the reaction Ru(PhEt)(chd)* + O* → Ru(PhEt)* + cyclo[CH(O)CH2CH2CHCHCH]* on Ru(10-15), PhEt: ethylbenzene, chd: 1,3-cyclohexadiene | r2SCAN+rVV10//rev-vdW-DF2 (remark: this method puts whole depositions too far uphill; a bond is so stretched that an adsorbate may be little more than its pieces) | reaction energy (each species adsorbed separately): 0.45 eV
the aqueous conversion of [Ni(C2F3O2)(H2O)5]⁺ (octahedral, triplet, ligand bound by 1 carboxyl O) to [Ni(C2F3O2)(H2O)4]⁺ (octahedral, triplet, ligand bound by 2 carboxyl O), balanced by liquid water; ligand, in any protonation state: trifluoroacetate | LC-ωPBE-D3(BJ)/SMD//B3LYP-D4 with no outer waters (remark: not checked against measurements) | standard Gibbs energy change at 25 °C: 17.2 kJ/mol
CH3C(CH3)NH adsorbed on Mo(321) | rev-vdW-DF2 (remark: this method missed its lab check on binding energies) | harmonic free energy of adsorption at 10 Pa (200 °C): -1.03 eV | harmonic free energy of adsorption at 10 Pa (300 °C): -0.75 eV | harmonic free energy of adsorption at 10 Pa (400 °C): -0.48 eV
the gas-phase ligand exchange Pt(CH3)2(CO)2 + SiH2Cl2 → Pt(CH3)Cl(CO)2 + SiH2ClCH3 | ωB97X-D3(BJ) | reaction entropy at 298 K and 1 bar: 3.9 J/(mol K) | zero-point contribution to the reaction enthalpy: -0.3 kJ/mol
amorphous InGaZnO4 (cooled at 270 K/ps), O atom (bonded to 2 In and 1 Ga at 1.84 to 2.16 Å), defect-free, quenched sample 7 | LAK on r2SCAN geometries (remark: such values missed their lab check; a learned potential made the glass) | quadrupole coupling C_Q of ¹⁷O: 5.17 MHz
isolated system of two neutral lithium atoms, lowest-energy spin-unrestricted solution found | scalar-relativistic ωB97M-V (remark: unlike r2SCAN's) | net number of unpaired spins (0.5 Å apart): 0.00 | net number of unpaired spins (0.6 Å apart): 0.00 | net number of unpaired spins (0.7 Å apart): 0.00 | net number of unpaired spins (0.8 Å apart): 0.00 | net number of unpaired spins (0.9 Å apart): 0.00 | net number of unpaired spins (1 Å apart): 0.00
gas-phase reaction Mo(cyclo[CH2CHCHCHCHCHCH])(CO)2 + HOSiH2OSiH2OH → MoH(cyclo[CH2CHCHCHCHCHCH])(OSiH2OSiH2OH)(CO)2, second reactant: a molecular model of a pair of neighbouring silanols; surface modeled: silica | PW6B95-D3(BJ)//ωB97X-D3(BJ) (remark: not checked against measurements; a species has a lower, rearranged form) | reaction enthalpy at 298 K: -75.3 kJ/mol
polar orthorhombic Hf0.5Zr0.5O2 (space group 29) with cation-site Y at 6.25% and compensating O vacancies on 1.56% of the O sublattice, (001) layer biaxially strained by -2%, one Hf15Zr15Y2O63 quasirandom cell, no configurational averaging | DFT-LDA (remark: not checked against measurements) | mean static permittivity (at fixed strain): 21.9 | static permittivity normal to the film (at fixed strain): 24.3 | mean optical permittivity: 5.26 | static permittivity along the long axis a (at fixed strain): 18.7 | static permittivity along b (at fixed strain): 22.6 | static permittivity along the polar axis c (at fixed strain): 24.3
amorphous SiO2 with 4.1 OH per nm², carrying the product of O-H* + MoCp2H2 → O-MoH(C5H5)2* + H2, reaction MoH(C5H5)2* + H2 → MoH2(C5H5)* + CpH, 1.45 nm² cell | rev-vdW-DF2//r2SCAN+rVV10 (remark: not checked against measurements; one patch of a glass that a learned potential made; the precursor's own reaction is doubtful; the slab has a lower form) | reaction energy (from the separated reactants to the separated products): 2.04 eV
rutile SnO2 (space group #136), W_Sn defect, spin-polarized, total moment 0 μB at charge state +2 and 1 μB at charge state +1 | r2SCAN + one-dimensional multiphonon theory with HSE06 coupling (remark: such values missed their lab check badly, and real capture can be far faster) | direct multiphonon capture cross-section at 300 K (electron capture at charge +2): 3.5e-14 cm²
GaMg2Li (space group #225) | DFT (PBEsol) | lattice constant a: 6.611 Å; vs experimental value: a = 6.569 Å (diffraction)
dissociative electron attachment to gas-phase Ru(C2H4)(CO)2 producing Ru(CO)2⁻ and C2H4 | PBE0-D3(BJ)//ωB97X-D3(BJ) (remark: not checked against measurements) | thermochemical threshold energy at 0 K: 0.29 eV
Pb3Ba (space group #166), geometry optimized at the r²SCAN level | r2SCAN+SOC + Boltzmann transport with a constant mean free path (remark: not checked against measurements) | transverse orbital magnetoresistance Δρ/ρ (averaged over three axes, with field times mean free path at 100 T nm): 3.5 % | transverse orbital magnetoresistance Δρ/ρ (averaged over three axes, with field times mean free path at 1000 T nm): 91 % | longitudinal orbital magnetoresistance Δρ/ρ (averaged over three axes, with field times mean free path at 100 T nm): 1.8 % | longitudinal orbital magnetoresistance Δρ/ρ (averaged over three axes, with field times mean free path at 1000 T nm): 32 %
random wurtzite Zn0.667Mg0.333O alloy | r2SCAN meta-GGA | mean Bader charge of Mg: 1.74 e | mean Bader charge of Zn: 1.28 e | mean Bader charge of O: -1.43 e
β-Ga2O3 (space group #12), O_i–O_i center, charge +2, at a 3-fold site of O, C1 symmetry, atom: the other of the defect's two O, with 2 O as neighbours | r2SCAN meta-GGA | single-atom (Einstein) wavenumber (stiffest axis, with all other atoms held): 745 cm-1 | single-atom (Einstein) wavenumber (middle axis, with all other atoms held): 564 cm-1 | single-atom (Einstein) wavenumber (softest axis, with all other atoms held): 361 cm-1
a-In-Ga-O (cation ratio In:Ga = 2:1), In atom (bonded to 6 O at 2.10 to 2.24 Å), melt-quench model no. 1, without defects | r2SCAN with semicore states (remark: such values missed their lab check, which had only other elements; a learned potential made the glass; the sign means little, as η is near 1) | quadrupole coupling C_Q of ¹¹⁵In: -127 MHz
gas-phase dissociative electron attachment e⁻ + Ni(NMe2)2 → Ni(NMe2) + NMe2⁻ | PBE0-D3(BJ)//ωB97X-D3(BJ) (remark: not checked against measurements; a ground state's spin is unsure) | thermochemical threshold energy at 0 K: 2.49 eV
gas-phase reaction WOBr4 → WOBr3 + Br | ωB97M(2)//PBE0-D3(BJ) (remark: not checked against measurements) | reaction enthalpy at 298 K: 208.7 kJ/mol
antipolar orthorhombic (Pbca) ZrO2 with Sc on 6.25% of the cation sites and compensating vacancies on 1.56% of the O sites, clamped to the polar phase's (001) plane at -1% biaxial strain, in its own lowest orientation, one quasi-random Zr30Sc2O63 cell | HSE06 on r2SCAN+rVV10 geometries (remark: not checked against measurements) | theoretical band gap (counting any defect levels): 4.97 eV
CH2OH(a) → CH2(a) + OH(a) at the Si-terminated WSi2(112) surface, tetragonal polymorph | harmonic transition-state theory on rev-vdW-DF2 (remark: this method missed its lab check on barriers) | log10 of the forward rate constant in s⁻¹ (200 °C): 3.3 | log10 of the forward rate constant in s⁻¹ (300 °C): 4.8 | log10 of the forward rate constant in s⁻¹ (400 °C): 5.9
CuAu-I ordered GaInAs2 (space group #115), Co_Ga defect, ordered alloy, lowest-energy configuration for each charge state | DD-r2SCAN (remark: not checked against measurements) | lowest principal value of the elastic dipole (positive if it expands the crystal) (charge -1, Fermi level at the valence band top): -2.2 eV | middle principal value of the elastic dipole (positive if it expands the crystal) (charge -1, Fermi level at the valence band top): -2.2 eV | highest principal value of the elastic dipole (positive if it expands the crystal) (charge -1, Fermi level at the valence band top): -0.3 eV
Mo_6/ML-WS2 (ML = monolayer), no reaction with the surface | HSE06+D3(BJ)//r2SCAN+rVV10 (remark: the same calculation in r2SCAN+rVV10 missed its lab check; the program warned about an electronic state) | energy of the heaped or upright form less the flat-lying form: -1.73 eV
third transition state in the aqueous cleavage of the Ge-O bond of Ge(OH)2F-OSiH3 (a cluster model of SiGe's oxide) by acid hydrolysis with H3O⁺, 3 further explicit waters, etchant at 1 mol/L, associative path; at this point: Ge-O breaks | ωB97M-V/SMD//B3LYP-D4 | Ge-O Wiberg bond order (bond to the leaving group): 0.08 | intrinsic atomic orbital charge on the central Ge: 1.85 e | intrinsic atomic orbital charge on the leaving O: -0.89 e
Si, Au_Si–H_i center, spin-polarized, total moment 2 μB at charge state 0 and 1 μB at charge state -1 | HSE06 hybrid DFT (remark: the spin is unsure; one vibration describes it poorly; such barriers missed their lab check, and real ones can be far lower) | Marcus capture barrier (electron capture at charge 0): 0.15 eV